[PET-MAD-S 1.6 (machine-learned potential)] B2NP in R3m: formation energy = -0.33 eV/atom
[DFT (PBE)] Zr2GeSiO8 in I-4, -2% biaxial strain in the (100) plane: calculated band gap = 3.96 eV
[DFT (PBEsol)] BaFe2S3 in Cmcm, +4.5% shear strain between [100] and [001]: density of states within about 0.4 eV of the Fermi level = 0.608 states/eV per atom, energy relative to the unstrained cell = 5.371 meV/atom, shear stress = 2.017 GPa
[DFT (LDA)] TiGe in P6_3/mmc: density of states within about 0.2 eV of the Fermi level = 0.281 states/eV per atom
[MACE-MPA-0 (machine-learned potential)] CuPt-type PtAg: formation energy = -0.05 eV/atom
[DFT (PBEsol)] Ti5Nb2NiSi8 in Pm: lattice constant a = 4.913 Å, lattice constant b = 3.604 Å, lattice constant c = 13.18 Å, density = 5.066 g/cm³, mean distance to the nearest neighbour = 2.428 Å, β of the conventional cell = 95.82 °
[HSEsol] Al3AsSb2 in P3m1: calculated smallest direct gap = 0.905 eV
[PBE0] CsPbCl3 in Amm2: calculated band gap = 3.65 eV
[MACE-MPA-0 (machine-learned potential)] Mg2SnSiO6 in R3: elastic constant C44 = 65.49 GPa, Poisson's ratio (Hill average) = 0.269, longitudinal speed of sound in a polycrystal = 7.567 km/s, transverse speed of sound in a polycrystal = 4.257 km/s, elastic Debye temperature = 647.0 K
[DFT (LDA)] GaBNP in P3m1, on the lattice of AlBNP: calculated band gap = 0.00 eV
[BLYP] VTaO4 in I4_1md (remark: doubtful: it includes the strain energy of another functional's geometry): energy relative to the Cmc21 structure = -166.5 meV/atom
[DFT (r2SCAN)] AuCu3Sn4 in Pmma, +2% biaxial strain in the (001) plane: longest distance from Au to its first shell of neighbours = 2.930 Å, strain normal to the (001) plane = -1.875 %
[DFT (PBEsol)] AuCuIn8 in C222, -3% biaxial strain in the (001) plane: volume = 22.6 Å³/atom
[DFT (PBEsol)] InGaN2 in Cm, -3% uniaxial strain along [001]: lattice constant a = 12.31 Å, lattice constant b = 3.386 Å, lattice constant c = 5.665 Å, density = 6.705 g/cm³, mean distance to the nearest neighbour = 1.991 Å, shortest distance from In to its first shell of neighbours = 2.100 Å
[DFT (LDA)] Ca6SnGeO2 in P4/mmm, +2.4% biaxial strain in the (001) plane: volume = 21.4 Å³/atom
[DFT (PBEsol)] delta-TiN, -0.8% uniaxial strain along [111]: volume = 9.3 Å³/atom; vs measured: unstrained TiN (Fm-3m): volume = 9.51 Å³/atom (diffraction)
[hybrid DFT (HSE06)] Al2PSb in R3m, -1.5% biaxial strain in the (10-10) plane: calculated band gap = 0.98 eV
[DFT (PBEsol)] WMoO6 in P4mm: volume = 13.9 Å³/atom
[DFT (PBEsol)] TiTaO4 in P-4m2: volume = 10.0 Å³/atom
[DFT (r2SCAN)] beta-PtO2 in Pnnm: energy relative to the rutile structure = -40.47 meV/atom
[GW (G₀W₀@PBE)] cubic BaTiO3 in Pm-3m: calculated band gap = 3.04 eV; vs measured: band gap = 3.41 eV (thermal gap from high-temperature equilibrium conductivity (above 600 C), conductivity minimum vs PO2)
[PET-OMat-S (machine-learned potential)] TiV2WN4 in Pmm2: shear modulus (Hill average) = 234.4 GPa, Young's modulus (Hill average) = 568.8 GPa
[r2SCAN+D3(BJ)] Zr4SSe7 in Pm: mean distance from the Zr site to its 6 nearest neighbours = 2.674 Å
[hybrid DFT (HSE06)] tetragonal ZrOS in P4/nmm, -3.6% biaxial strain in the (110) plane: calculated smallest direct gap = 1.601 eV